Computed values

[r²SCAN] O4SSr (space group I41/a): G-modulus = 31 GPa, Young's modulus E = 82 GPa; vs measured: O4SSr (celestite, Pnma): shear modulus 21.4 GPa
[r²SCAN] 4H-BaMnO3 (space group P63/mmc): volume = 12.7 Å³ per atom; vs measured: BaMnO3 (R-3m): volume 12.93 Å³/atom (diffraction)
[RPBE] Nb3Se6Y(0001) (space group P6322): RPBE molecular adsorption energy of CO2 = -1.09 eV
[HSE] Bi6MoO9Cl6 (space group Pc): calculated minimum direct energy gap = 3.12 eV, calculated fundamental gap including spin–orbit effects = 2.69 eV
[r²SCAN] GdIn12Al3F24 (space group Fmmm): volume = 19.2 Å³ per atom
[r2SCAN+rVV10] ZrTe2 (space group P-3c1), (0001) surface: specific surface energy = 0.13 J/m2
[HSE06+MBD-FI (on r2SCAN+rVV10's structures)] H2LiO4V (space group P1), scheme: MBD-FI, parts: layers (remark: unreliable with an alkali metal): exfoliation energy at the HSE06+MBD-FI level = 49.1 meV Å⁻²
[r2SCAN+rVV10] Cu5Sb2Sn4(0001) (space group P-3m1): specific surface energy = 0.43 J/m2
[HSE] Bi3Cl7S (space group P3m1): calculated minimum direct energy gap = 3.62 eV
[r²SCAN] Co8CuGa6LiNi8O32 (space group P-4m2): formation energy = -1.49 eV per atom
[r2SCAN+rVV10] GeH6Na2O6 (space group R-3): G-modulus = 25 GPa, Young's modulus E = 62 GPa
[r²SCAN] AlAu4Cr (space group Pmmm): largest local moment = 3.64 μ_B, saturation magnetisation μ_0M_s = 0.00 T, spin polarization ratio at the Fermi energy (absolute value) = 0.00 %, FM stabilisation energy against the most favourable competing order = -102 meV per magnetic atom